Crystal & Space group & Case & Method & Remark & Result & expt. \\
\hline
SnPbGe3SiN8 & Pm, no. 6 & - & rSCAN & - & average electron effective mass 0.24 m0 & - \\
Sn3GeO4 & Cm, no. 8 & - & rev-vdW-DF2 & doubtful: the cell's symmetry or starting geometry may have kept it from a lower structure & hole effective mass mh* harmonically averaged over directions 1.000 m0 & - \\
BaCaTi2O6 & Fm-3m & +2% biaxial strain in the (110) plane & GGA-PBEsol & - & volume per atom 12 A^3/atom & - \\
MnP-type FeP & Pnma & -0.5% biaxial strain in the (001) plane & GGA-PBE & - & volume per atom 11 A^3/atom & unstrained FeP (Pnma): volume 11.80 Å³/atom (diffraction) \\
yttrium ruthenium silicide (YRu3Si2) & P6/mmm, no. 191 & (10-10) biaxial strain, ε = +1.5% & PET-MAD-S 1.6 (machine-learned potential) & - & strain energy per atom 7.219 meV per atom; average in-plane stress (tensile positive) 4.994 GPa & - \\
Cu3SbSe4 & I-42m & +3% shear strain between [110] and [001] & MACE-MPA-0 (machine-learned potential) & - & strain energy per atom 1.201 meV per atom; shearing stress 0.543 GPa & - \\
cadmium metagermanate (CdGeO3) & R-3c, no. 167 & +2% biaxial strain parallel to (0001), zero out-of-plane strain & WC & - & hole effective mass mh* harmonically averaged over directions 2.043 m0 & - \\
magnesium zinc gallium oxide (MgZnGa4O8) & F-43m, no. 216 & - & GGA-PBEsol & - & volume per atom 10 A^3/atom & - \\
Zn4S3Se & P3m1 & +2% biaxial strain in the (0001) plane, other dimensions held & Stillinger-Weber (force field) & - & strain energy per atom 9.193 meV per atom; average in-plane stress (tensile positive) 3.503 GPa & - \\
SnSi3Ge4 & Amm2, no. 38 & (010) biaxial strain, ε = -1% & GFN1-xTB (tight binding) & - & strain energy per atom 1.936 meV per atom; average in-plane stress (tensile positive) -1.284 GPa & - \\
CdZnSSe & Pmm2, no. 25 & pressure: 1 GPa & GLLB-SC & - & average electron effective mass 0.14 m0 & - \\
MoSSe & P-6m2, no. 187 & uniaxial strain ∥ [11-20]: -0.5% & HSEsol & - & calculated min. direct gap 1.456 eV & - \\